Computed values

DFT (PBE) gives rock salt lead monotelluride a V/N of 35.3 A^3/atom. In the lab, it shows a volume of 33.73 Å³/atom (diffraction). EAM (force field) gives CoCuAl2 (space group Fm-3m) a V/N of 13.3 A^3/atom. DFT (PBEsol) predicts that beta-sodium azide (at 6 GPa) has a V/N of 12.3 A^3/atom. DFT (PBEsol) predicts that rock-salt BaSe (space group Fm-3m) has a V/N of 35.3 A^3/atom. As measured, BaSe (Fm-3m) has a volume of 35.94 Å³/atom (diffraction). DFT (PBE) predicts that fluorite-type PtSn2 has a V/N of 23.9 A^3/atom. When it is measured, the volume is 22.19 Å³/atom (diffraction). PET-OMAD-S (machine-learned potential) predicts that CsYTe2 (space group R-3m) has a V/N of 37.7 A^3/atom. PBE+D3 gives Cd2HgS3 (space group P3m1) a V/N of 25.5 A^3/atom. r2SCAN meta-GGA gives ScGaN2 (space group P3m1) a V/N of 13.0 A^3/atom. PET-MAD-S 1.6 (machine-learned potential) predicts that AlB2-type titanium diboride (-2.4% uniaxial strain along [1-100]) has a V/N of 8.4 A^3/atom. Experimentally, unstrained TiB2 (P6/mmm) has a volume of 8.55 Å³/atom (diffraction). DFT (PBEsol) gives FeSi-type osmium monosilicide a V/N of 13.4 A^3/atom. Experimentally, OsSi (P213) has a volume of 13.22 Å³/atom (diffraction). PET-OMAD-S (machine-learned potential) gives In2GaN3 (space group P-3m1) a V/N of 11.5 A^3/atom. r2SCAN meta-GGA gives ReGa2 (space group P6_3/mmc) a V/N of 16.0 A^3/atom. RPBE predicts that zinc blende aluminum monophosphide (space group F-43m) (-1% uniaxial strain along [111]) has a V/N of 20.9 A^3/atom. DFT (PBEsol) gives Al2PSb (space group R-3m) a V/N of 19.3 A^3/atom. r²SCAN+rVV10 gives TaW2 (space group I4/mmm) a V/N of 16.3 A^3/atom. rev-vdW-DF2 gives BN (space group F-43m) a V/N of 5.9 A^3/atom. In experiments on it, the volume is 5.91 Å³/atom (diffraction). DFT (PBEsol) predicts that B1 potassium hydride has a V/N of 22.0 A^3/atom. Experiment gives it a volume of 23.15 Å³/atom (diffraction). PET-OMat-S (machine-learned potential) gives PdNiSi4 (space group R-3m) a V/N of 14.8 A^3/atom. SCAN predicts that hexagonal zinc monosulfide has a V/N of 19.4 A^3/atom. Experiment gives it a volume of 19.81 Å³/atom (diffraction). MS2 predicts that normal spinel magnesium thioindate has a V/N of 22.3 A^3/atom. When MgIn2S4 (Fd-3m) is measured, the volume is 21.80 Å³/atom (diffraction). r2SCAN meta-GGA predicts that titanium (Ti) (space group P6/mmm) has a V/N of 17.0 A^3/atom. When Ti (P63/mmc) is measured, the volume is 17.66 Å³/atom (diffraction). r2SCAN meta-GGA gives SrAg2Sn2 (space group I4/mmm) a V/N of 25.6 A^3/atom. Experimentally, SrAg2Sn2 (I4/mmm) has a volume of 25.58 Å³/atom (diffraction). DFT (PBEsol) predicts that vacancy-ordered double perovskite cesium hexaiodotellurate(IV) (+0.8% biaxial strain in the (001) plane) has a V/N of 43.8 A^3/atom. DFT (PBE) predicts that AgCuAl2 (space group P2/m) has a V/N of 15.4 A^3/atom.